Crystal, Symmetry, System, lab value, Functional, Remark, Work function φ [eV]
ordered TaW0.5Mo0.5Si4, Cmm2, "(010) surface plane, 8.0 Å thick", -, DFT (PBE), -, 4.29
PtTaSi2, Pmn21, "(100) surface plane, 5.2 Å thick", -, revPBE, -, 4.62
WTa2S6, Cm, "ultrathin sheet, 2 monolayers", -, PBE+D3(BJ), -, 5.90
BaSi2, P6/mmm, "(11-20) surface plane, 16.4 Å thick", -, DFT (PBEsol), -, 3.11
orthorhombic OsB2, -, "(100) surface plane, 5.7 Å thick", -, DFT (PBE), -, 5.16
NiO, P42/mmc, "(101) surface plane, 7.3 Å thick", "NiO (NaCl type, Fm-3m): work function = 5.55 eV", DFT (PBEsol), -, 5.14
ordered W0.5Mo0.5Si2, C2/m, "(100) surface plane, 11.7 Å thick", -, DFT (PBEsol), -, 4.52
MoNbSe4, Pmmn, "ultrathin sheet, 2 monolayers", -, DFT (LDA), -, 5.91
Ga6TaY, I4mm, "(100) surface plane, 8.0 Å thick", -, DFT (PBE), "doubtful: the cells may differ in a second way, such as a distortion that only some of them made, so their differences needn't come from the stated change", 4.08
Pb3SSe2, Immm, "(001) surface plane, 6.4 Å thick", -, DFT (r2SCAN), doubtful, 4.52
InTe-II, -, "(001) surface plane, 12.6 Å thick", -, rVV10, -, 4.72
theta-TaN, P-6m2, "(11-20) surface, 8.9 Å film", "TaN (phase not stated): work function = 4.3 eV (film, approximate, gate metal)", DFT (r2SCAN), -, 4.58
Sn8AuPd, -, "thin film exposing the (010) face, thickness ≈ 12 Å, indices referred to the ordered cell", -, DFT (PBEsol), -, 4.09
ordered Zr0.2Ti0.8N, Immm, "(001) surface plane, 22.8 Å thick", -, DFT (PBEsol), -, 3.04
Cu2NiSn, Pmmn, "(100) surface, 8.6 Å film", -, DFT (PBEsol), -, 4.76
Zr2HfCN2, Immm, "(010) surface plane, 9.2 Å thick", -, DFT (r2SCAN), -, 2.35
WMo, -, "(010) film, about 9 Å thick ({110} on the underlying cubic axes), with Ru for the outermost Mo", -, DFT (PBEsol), -, 4.87
Ti, Fm-3m, "(110) surface, 17.2 Å film", Ti (P63/mmc): work function = 4.33 eV, DFT (r2SCAN), -, 3.29
TaNb2Al9, Immm, "(001) surface, 17.2 Å film", -, WC, -, 4.11
CdAgLi2, -, "thin film exposing the (110) face, thickness ≈ 9 Å, Hg substituted for the outermost Ag", -, DFT (PBEsol), -, 3.90
Al4Ni3, C2/m, "(001) surface plane, 9.0 Å thick", -, DFT (PBEsol), -, 4.51
W2Nb, I4/mmm, "(100) surface plane, 8.0 Å thick", -, DFT (PBE), -, 4.04
tetragonal WSi2, -, "(110) surface plane, 11.4 Å thick", WSi2 (I4/mmm): work function = 4.7 eV (300 K), DFT (LDA), -, 4.57
HfTiSi2, P21/m, "(010) surface, 3.7 Å film", -, DFT (PBE), -, 4.16
AlCo2Nb, P4/mmm, "(110) surface plane, 7.9 Å thick", -, DFT (PBE), -, 4.44
Mn3VO8, R-3m, "ultrathin sheet, 1-layer slab", -, PBE+D3(BJ), -, 6.59
TiS, P-6m2, "(11-20) surface plane, 8.1 Å thick", -, DFT (r2SCAN), -, 3.55
TiCr2S4, C2/m, "(001) surface plane, 15.8 Å thick", -, DFT (PBEsol), -, 4.80
rock-salt ZrN, Fm-3m, "(001) surface, 6.8 Å film", ZrN (Fm-3m): work function = 3.9 eV, DFT (PBEsol), -, 2.22
CuNb, P63/mmc, "(10-10) surface plane, 6.9 Å thick", -, DFT (PBE), -, 4.50
AlSrGe, P-6m2, "(11-20) surface plane, 6.4 Å thick", -, r2SCAN+SOC, doubtful, 3.52
BiIn, -, "thin film exposing the (100) face, thickness ≈ 12 Å, Sb substituted for the outermost Bi", -, DFT (PBE), -, 4.15